1. InGaAsSb (P4mm, tetragonal), (110) facet, 16.1 Å slab: r2SCAN+SOC E$_{vac}$ − E$_F$ 4.3 eV
2. Pd$_2$Au$_5$Ag$_2$, thin (001)-oriented layer, thickness ≈ 8 Å, indices referred to the ordered cell, Cu substituted for the outermost Au: optPBE-vdW E$_{vac}$ − E$_F$ 4.6 eV
3. Cd2ZnSe3 (P31m), As substituting for Se (next to 3 Cd and 1 Zn), 1 in 18: PBEsol (remark: doubtful: the moment doesn't fit the electron count, so bands are partly filled on this k-mesh) theoretical largest E$_g$ near the Fermi energy 0.412 eV, theoretical energy gap between occupied and unoccupied states 0.000 eV; vs lab value: undoped Cd2ZnSe3 (alloy, P63mc): band gap = 1.99 eV (295 K, photoluminescence)
4. L10 CoPt (P4/mmm), Be substituting for Co, 1 in 16: r2SCAN DOS near E$_F$ (about ±0.4 eV) 0.779 states/eV per atom, spin polarisation near the Fermi level -63.20 %, net spin magnetic moment per cell 36.21 Bohr magnetons, maximum site-projected spin moment 2.153 Bohr magnetons
5. NiCu$_2$In (P4/mmm, tetragonal), tin-on-indium substitution, on 1 of 8 sublattice sites: r2SCAN DOS near E$_F$ (about ±0.4 eV) 0.438 states/eV per atom
6. BaIn$_4$Sb$_2$ (C2/m, monoclinic), (010) facet, 12.7 Å slab: PBEsol average nearest-neighbor distance ⟨d$_{NN}$⟩ 2.990 Å, film thickness measured between the outermost atomic centers 10.92 Å, minimum interatomic distance 2.829 Å
7. Mg$_2$AgInS$_4$ (Cm, monoclinic), (010) facet, 6.1 Å slab: PBEsol E$_{surf}$ 0.5 J/m²
8. Mg2Ni3As (R-3m), Zn substituting for Ni, 1 in 12: vdW-DF3-opt2 DOS near E$_F$ (about ±0.4 eV) 0.498 states/eV per atom